First-principles data

When Fe0.3333Co0.3333Ni0.3333 (alloy, Fm-3m) is measured, the saturation moment per atom is 1.7 μB (5 K, SQUID magnetometry). With WC, we obtain for trigonal FeCoNi (space group P3m1, #156) a net magnetization of 1.52 μ_B/atom.

With LDA+U, we obtain for cubic perovskite KNiF3 (space group Pm-3m) (+1.5% biaxial strain in the (001) plane) (remark: not the ground state) a net magnetization of 0.40 μ_B/atom.

Calculations on trigonal Hf2VSnSe8 (space group P-3m1, #164) with LDA yield a net magnetization of 0.09 μ_B/atom.

With LDA, we obtain for LuLaRu6Sn4 (space group P6/mmm) (at 3 GPa) a net magnetization of 0.00 μ_B/atom.

With PBEsol, we obtain for hexagonal CoCu (space group P-6m2, #187) a net magnetization of 0.79 μ_B/atom.

Calculations on monoclinic Co4NiPtCu2 (space group P2/m, #10) with PBEsol yield a net magnetization of 0.94 μ_B/atom.

With r²SCAN, we obtain for CoNi2F6 (space group P42/mnm) a net magnetization of 0.00 μ_B/atom.

In the lab, PtNi3 (Pm-3m) shows a saturation moment per atom of 0.415 μB (Cu3Au type, 0 K, ordered state). With PBE, we obtain for L12 PtNi3 a net magnetization of 0.63 μ_B/atom.

With LDA, we obtain for trigonal CoZnO2 (space group P3m1, #156) (-1% biaxial strain in the (0001) plane) (remark: not the ground state) a net magnetization of 0.64 μ_B/atom.

With PBEsol, we obtain for monoclinic Fe3Co2Ni (space group P2/m, #10) a net magnetization of 2.07 μ_B/atom.

With r²SCAN, we obtain for monoclinic NiAlF5 (space group C2/m, #12) (+0.8% biaxial strain in the (001) plane) a net magnetization of 0.00 μ_B/atom.

Calculations on orthorhombic BaCoF4 (space group Cmc21, #36) (+1% biaxial strain in the (001) plane, other dimensions held) with PBEsol yield a net magnetization of 0.50 μ_B/atom.

Calculations on orthorhombic InNi3 (space group Cmmm, #65) (on the lattice of PdNi3) with PW91 yield a net magnetization of 0.14 μ_B/atom.

With LDA, we obtain for trigonal V2WMoS8 (space group P3m1, #156) a net magnetization of 0.00 μ_B/atom.

With PBE, we obtain for ScFe3Mn3Sn6 (space group P6mm) a net magnetization of 1.07 μ_B/atom.

Measurements on MnCr2O4 (Fd-3m) find a saturation moment per atom of 0.171 μB (spinel). Calculations on cubic manganese(II) chromite (space group Fd-3m, #227) with MS2 yield a net magnetization of 0.14 μ_B/atom.

Calculations on rhombohedral ordered MnTe0.75Se0.25 (space group R-3m, #166) (+1.5% uniaxial strain along [0001]) with PBE yield a net magnetization of 0.00 μ_B/atom.

With PBEsol, we obtain for monoclinic Co2Ni (space group Cm, #8) a net magnetization of 1.29 μ_B/atom.

Calculations on monoclinic Cu2VSiO5 (space group P21, #4) with r²SCAN yield a net magnetization of 0.22 μ_B/atom.

With r2SCAN+rVV10, we obtain for PtCrO2 (space group C2/m) a net magnetization of 0.00 μ_B/atom.

Calculations on tetragonal Pb2FeHgO4 (space group P4/mmm, #123) with PBEsol yield a net magnetization of 0.38 μ_B/atom.

Calculations on cubic La3GdPt4Bi4 (space group P-43m, #215) with PBE yield a net magnetization of 0.58 μ_B/atom.

Calculations on monoclinic CuMnO2 (space group C2/m, #12) (+1.5% uniaxial strain along [010], other dimensions held) with PBE (remark: doubtful: the smearing may have much effect on the result) yield a net magnetization of 1.00 μ_B/atom.

Calculations on tetragonal rutile vanadium(IV) oxide (+1% uniaxial strain along [100]) with PBE yield a net magnetization of 0.33 μ_B/atom.

With PBEsol, we obtain for rhombohedral NaTiNBr (space group R3m, #160) (+2% biaxial strain in the (11-20) plane) a net magnetization of 0.24 μ_B/atom.

With revPBE, we obtain for cubic zinc chromite (space group Fd-3m, #227) (spins ferromagnetic) a net magnetization of 0.86 μ_B/atom.

Calculations on cubic ErNbMo4 (space group F-43m, #216) (-1% uniaxial strain along [110]) with PBEsol yield a net magnetization of 0.42 μ_B/atom.

Calculations on IrCo2Ni (space group P-6m2) (on the lattice of FeCo2Ni) with r²SCAN yield a net magnetization of 1.24 μ_B/atom.

Calculations on monoclinic HCrO2 (space group Pm, #6) with PBEsol yield a net magnetization of 0.00 μ_B/atom.

Calculations on orthorhombic MnFe2Pt2Pd7 (space group Pmm2, #25) (on the lattice of MnFe2Pt2Ni7) with PBE yield a net magnetization of 1.02 μ_B/atom.

Calculations on monoclinic FeNi5O6 (space group C2/m, #12) (+2% biaxial strain in the (001) plane, other dimensions held) with PBE (remark: not the ground state; doubtful) yield a net magnetization of 1.17 μ_B/atom.

With WC, we obtain for orthorhombic Nb2CrN3 (space group Immm, #71) a net magnetization of 0.43 μ_B/atom.